Computed values

| compound | space group | system | method | remark | result | lab value |
|---|---|---|---|---|---|---|
| U2MnSi3 | Pmm2, No. 25 | - | r2SCAN | - | largest atomic moment 3.00 μB; magnetisation 0.28 T; size of the spin polarisation at Fermi level 66 % | - |
| V3O6(AsO4) | Pc, No. 7 | - | r²SCAN+U | - | net magnetic moment 0.00 μB/atom | - |
| CsAg2NbO4 | I-42m | - | HSE06 | - | formation energy -1.56 eV/atom | - |
| KF | Pm-3m, No. 221 | - | HSE06 | - | volume 16.8 Å³/atom | KF (Fm-3m): volume 19.11 Å³/atom (diffraction) |
| Ca2LaNbO6 | P2_1, No. 4 | - | r2SCAN | - | net magnetic moment 0.00 μB/atom | - |
| CdPbPo2 | R-3m | - | r²SCAN+rVV10 | - | volume 32.9 Å³/atom | - |
| Ti8W3Rh5 | Pm-3m, No. 221 | - | r2SCAN | - | net magnetic moment 0.00 μB/atom | - |
| Cs2LiPO4 | Cmc2_1, No. 36 | - | r2SCAN | - | calculated least direct gap 5.38 eV | - |
| Ba3WO6 | Fm-3m, No. 225 | - | r2SCAN | - | density 6.62 g/cm³; energy above competing phases 106 meV/atom; cohesive energy 5.95 eV/atom | - |
| CaNi3In2 | P6/mmm, No. 191 | compare: mixture | PBEsol | - | volume in PBEsol 17.06 Å³ per atom; formation energy in PBEsol -0.242 eV per atom | - |
| CoOs4Ir4 | I4/mmm | - | PBE | - | density 20.88 g/cm³; energy above competing phases 48 meV/atom; cohesive energy 7.51 eV/atom; states at Fermi level 0.73 per eV per atom | - |
| Cs7Mn2F11 | Cmmm | - | r²SCAN+U | - | density 4.60 g/cm³ | - |
| Pd6As2Se11 | P1, No. 1 | - | HSE06 | - | calculated least direct gap 1.62 eV | - |
| TmCr(BO3)2 | R-3, No. 148 | - | r²SCAN+U | - | formation energy -3.02 eV/atom | - |
| Cs3Fe2W9O30 | P1 | - | r²SCAN+U | the magnetic order is undecided | largest atomic moment 3.43 μB; magnetisation 0.02 T; lead of parallel spins over the best other order -1 meV per magnetic atom | - |
| NaHgOBr | Pmma | - | PBE | - | net magnetic moment 0.00 μB/atom | - |